formula; symmetry; system; experiment; functional; remark; result
α-AgF₂; Pbca, #61; ultrathin sheet, 1 layer; -; PET-MAD-S 1.6 (machine-learned potential); doubtful: it includes the strain energy of another functional's geometry; enthalpy of formation -1.19 eV/atom
PdNiSi; P6̄2m, #189; (101̄0) slab, 10.6 Å film; -; r2SCAN; doubtful: it includes the strain energy of another functional's geometry; surface energy σ 1.88 J m⁻²
pilsenite (Bi₄Te₃); -; (112̄0) slab, 6.7 Å film; -; MACE-MPA-0 (machine-learned potential); -; surface energy σ 0.34 J m⁻²
SrCdGeTe₄; -; film, in (100) orientation,, about 13 Å thick (on the ordered crystal's own axes); -; r2SCAN; -; computed band gap 0.85 eV
trigonal Se; P3₁21, #152; substitutional Sb atom (SbSe), 1 in 27; undoped Se (grey (trigonal), P3121): band gap 1.8 eV; r2SCAN+rVV10; -; "computed widest DOS gap near the Fermi level EF 0.351 eV; computed E_LUMO − E_HOMO 0.000 eV"
SrAs₂O₆; P3̄1m, #162; Ge at the As position (GeAs), 1 in 6; -; revTPSS; -; "M_tot per cell 1 μ_B; highest spin magnetic moment among all atomic sites 0.074 μ_B"
CsNiCl3; P63/mmc; -; bulk modulus 22 GPa (295 K, from ultrasonic elastic constants); PET-OMat-S (machine-learned potential); -; bulk elastic modulus 16 GPa
GeSc₂Te₄; I4̄m2, #119; (100) slab, 5.9 Å film; -; LDA; -; electron affinity 4.52 eV
ordered Sc₀.₅In₀.₅N; R3̄m, #166; neutral vacant Sc site (VSc), 32-atom cell; -; PBE; -; "average outward displacement of the defect's nearest neighbors 0.141 Å; maximum atomic displacement in the host lattice 0.142 Å"
TiSSe; P3m1, #156; ultrathin sheet, 1 layer; -; optB88-vdW; doubtful: it includes the strain energy of another functional's geometry; enthalpy of formation -1.26 eV/atom
Sn2GeSeTe2; P3m1; (11-20) surface, 8.7 Å film; -; PBEsol; doubtful: it includes the strain energy of another functional's geometry; surface energy σ 0.37 J m⁻²
Ta₃Ag; Pm3̄n, #223; neutral Ta antisite on the Ag site (TaAg), 32-atom cell; -; PBEsol; -; near-Fermi-level density of states (DOS, window half-width ≈ 0.4 eV) 0.998 states/eV per atom
ordered Sn₀.₅Ge₀.₅; R3̄m, #166; Ta at the Sn position (TaSn), 1 in 14; -; MS2; doubtful: it includes the strain energy of another functional's geometry; energy of substitution 3.33 eV
full-Heusler Ni₂MnSn; -; (110) slab, 6.3 Å film; -; PBE; -; "near-Fermi-level density of states (DOS, window half-width ≈ 0.2 eV) 0.583 states/eV per atom; spin polarisation of the electronic states near the Fermi level -14.31 %; highest spin magnetic moment among all atomic sites 4.004 μ_B"
PtAu₅; C2/m, #12; (100) slab, 7.1 Å film; -; PBE; -; "average nearest-neighbor distance ⟨dNN⟩ 2.889 Å; distance between the top and bottom atomic planes of the slab 4.790 Å; min. internuclear distance 2.881 Å"
YAlSi; Cmcm, #63; (100) slab, 8.0 Å film; -; PBE; doubtful: it includes the strain energy of another functional's geometry; surface energy σ 1.25 J m⁻²
Hf₂CN; C2/m, #12; (010) slab, 8.1 Å film; -; r2SCAN; -; WF 3.11 eV
PbSi₄Ge₅; I4̄m2, #119; -; -; GFN1-xTB (tight binding); -; near-Fermi-level density of states (DOS, window half-width ≈ 0.4 eV) 0.111 states/eV per atom
CuO; -; (101) film, about 8 Å thick, with S for the outermost O; -; PBEsol; doubtful: the cells may be in different spin or electronic states, so their differences needn't come from the stated change; "near-Fermi-level density of states (DOS, window half-width ≈ 0.2 eV) 0.427 states/eV per atom; spin polarisation of the electronic states near the Fermi level 4.15 %; highest spin magnetic moment among all atomic sites 0.311 μ_B"
ordered WSe₀.₂₅S₁.₇₅; -; neutral vacant S site (VS) (site 1 of 3) in a sheet, 36-atom cell; -; r2SCAN; doubtful; ionization potential 5.87 eV
LiGe₂N₃; Cmc2₁, #36; (110) slab, 4.8 Å film; -; PBEsol; -; electron affinity 3.29 eV
TaNbMo₃; R3m, #160; -; -; PBE; -; bulk elastic modulus 230 GPa
TiRu2Cu; P4/mmm; (110) surface, 6.5 Å film; -; LDA; doubtful: it includes the strain energy of another functional's geometry; surface energy σ 2.47 J m⁻²
MgZnCd₃In₃; P1, #1; -; -; PBEsol; -; "ρ 7.396 g/cm3; average nearest-neighbor distance ⟨dNN⟩ 3.028 Å; lattice constant a 5.524 Å; cell parameter along the b axis 8.111 Å; cell length c 8.278 Å; average distance between Mg and its 12 nearest neighbours 3.147 Å"